BaScAgSe3 [P21/m, monoclinic] | SCAN0 | computed energy gap: 2.40 eV
AuIF6 [Fm-3m, cubic] | vdW-DF3-opt2 | atomic volume: 21.7 Å3/atom
ordered Zr0.75Ti0.25S2 [P-43m, cubic] | HSE06 | formation enthalpy: -1.41 eV per atom
CH7N7O4 [Pc, monoclinic] | r2SCAN+D3(BJ) | atomic volume: 8.9 Å3/atom [observed: volume 9.59 Å³/atom (293 K, diffraction)]
ordered Sn0.5Ge0.5Si2C2 [Cm, monoclinic] | PBEsol | atomic volume: 13.0 Å3/atom
Ru2RhNi2Pt5 [R-3m] | r2SCAN-L | density of states N(E) averaged over approximately EF ± 0.2 eV: 1.529 states/eV per atom
Rb2SrCdSb2 [P-4m2, tetragonal] | PET-OMAD-S (machine-learned potential) | atomic volume: 37.5 Å3/atom
dimanganese phosphide [I4/mcm, tetragonal] | MACE-MPA-0 (machine-learned potential) (remark: without LO-TO splitting) | maximum zone-center phonon frequency (no LO-TO splitting): 305 cm⁻¹
CsKTi2O12I2 [C2], +1.6% biaxial strain in the (001) plane | HSE06 | atomic volume: 16.8 Å3/atom
CuPS3 [P42/mnm, tetragonal] | PBEsol (remark: doubtful: the result may have an error that comes from the set-up or the analysis) | me*: 1.83 mₑ
BeCd3S4 [I-42m, tetragonal], +2% [110] uniaxial strain, lateral dimensions fixed | PBEsol | computed lowest direct bandgap: 1.530 eV
InB4N2P3 [R3m, rhombohedral] | rev-vdW-DF2 | atomic volume: 11.3 Å3/atom